PET-OMat-S+D3(BJ) (machine-learned potential) run on Cu2GeMgTe4 [I-42m] finished: lowest q = 0 optical phonon frequency ν_opt (minus sign if imaginary) = 37.97 cm-1, average lattice thermal conductivity at room temperature = 3.681 W/(m·K), basal-plane (⊥ c) lattice thermal conductivity at room temperature = 4.092 W/(m·K), κL along the c axis at room temperature = 2.858 W/(m·K), κl,avg (300 K, no isotope scattering) = 3.735 W/(m·K)
MS1 run on full-Heusler Co2ScSn, (001) in-plane biaxial strain of -1.5% finished: average volume per atom = 15 Å³ per atom [expt.: unstrained Co2ScSn (Fm-3m): volume 14.81 Å³/atom (diffraction)]
HSE06 hybrid DFT run on chalcopyrite magnesium germanium arsenide, at a pressure of 4.5 GPa finished: average volume per atom = 23 Å³ per atom
r2SCAN meta-GGA run on Al2OSe3Tl2 [P3m1] finished: theoretical density = 7.189 g/cm³, mean nearest-neighbor separation = 2.594 Å, lattice parameter a = 3.588 Å, unit cell dimension c = 14.82 Å, average distance from the O site to its 3 nearest neighbors = 2.248 Å
r2SCAN meta-GGA run on PtTa3 [Pm-3n] finished: average volume per atom = 17 Å³ per atom
PET-OMat-S (machine-learned potential) run on HfTiVN3 [Imm2] (remark: without LO-TO splitting) finished: ω_max(Γ) = 602 cm-1
PBEsol+SOC run on La4MgN2Ti2Zn [I4/mmm] finished: calculated band-gap energy = 0.0 eV
GGA-PBEsol run on GaAl2As3 [P3m1], -1% biaxial strain in the (10-10) plane finished: lowest q = 0 optical phonon frequency ν_opt (minus sign if imaginary) = 56.87 cm-1, average lattice thermal conductivity at room temperature = 37.87 W/(m·K), basal-plane (⊥ c) lattice thermal conductivity at room temperature = 40.79 W/(m·K), κL along the c axis at room temperature = 32.03 W/(m·K), κl,avg (300 K, no isotope scattering) = 38.18 W/(m·K)
r2SCAN meta-GGA run on AsCa2Rh3 [R-3m] finished: lowest q = 0 optical phonon frequency ν_opt (minus sign if imaginary) = 91.60 cm-1
r2SCAN meta-GGA run on BCu2GaTe4 [I-4], +0.5% [100] uniaxial strain finished: unit cell dimension c = 11.42 Å, theoretical density = 6.091 g/cm³, mean nearest-neighbor separation = 2.416 Å, minimum distance from Ga to its nearest neighbors = 2.632 Å, longest Ga bond length in the first coordination shell = 2.632 Å, mean ε_trans = -0.166 %
r2SCAN meta-GGA run on CaOsO4 [I41/a] finished: magnetic moment = 0.0 Bohr magnetons per atom
HSE06 hybrid DFT run on SiTaZr [I4/mmm] finished: elastic stiffness constant C33 = 343.4 GPa, elastic stiffness constant C44 = 98.74 GPa, Poisson's ratio from the Hill-averaged bulk and shear moduli = 0.302
PET-OMat-S (machine-learned potential) run on TaGeSb [P4/nmm] finished: average volume per atom = 19 Å³ per atom
HSE03 run on AgSn2Te3 [Immm], +2% [010] uniaxial strain finished: average volume per atom = 29 Å³ per atom
GGA-PBEsol run on Al2AuYZn [I4mm] finished: formation energy from the elements = -0.6 eV atom⁻¹
r2SCAN meta-GGA run on Ca3SrTaNbO9 [P3m1] (remark: doubtful) finished: direction-averaged hole mass mh (harmonic mean) = 1.915 m_e